Computed values

Crystal & Space group & Functional & Formation energy [eV/atom] & observed \\
\hline
ThV2Al20 & Fd-3m & r2SCAN & -0.2 & - \\
Cu2CaSi & P6_3/mmc, No. 194 & r2SCAN & -0.3 & - \\
ordered Mg0.5Zn0.5O & R-3m, No. 166 & r2SCAN+rVV10 & -2.3 & - \\
Ag2Ba2O3 & C2/m, No. 12 & r2SCAN & -1.7 & - \\
UMg2Rh2 & I4/mmm & r2SCAN & -0.5 & - \\
Sn2Nb4MgSi & I4/mcm, No. 140 & r2SCAN & -0.3 & - \\
L10 FeNi & P4/mmm & r2SCAN & -0.1 & - \\
Re2RuOs2 & Ama2 & r2SCAN & -0.1 & - \\
In5Pd3 & R-3m, No. 166 & r2SCAN & -0.5 & - \\
ScLaO3 & Imma, No. 74 & r2SCAN & -3.8 & - \\
zinc-blende ScN & F-43m, No. 216 & r2SCAN & -1.8 & ScN (cubic, Fm-3m): formation enthalpy = -313.8 kJ/mol (298 K) \\
B1 CsH & - & r2SCAN+rVV10 & -0.3 & formation enthalpy = -54.2 kJ/mol (at 298 K, from a table of recommended values) \\
V2Ba2O7 & P-1, No. 2 & r2SCAN & -3.0 & - \\
Sr3GeO5 & P63mc & r2SCAN & -2.8 & - \\
AsOCl & P4/nmm, No. 129 & r2SCAN+D4 & -0.8 & - \\
IF5 & I4mm, No. 107 & vdW-DF-cx & -1.6 & - \\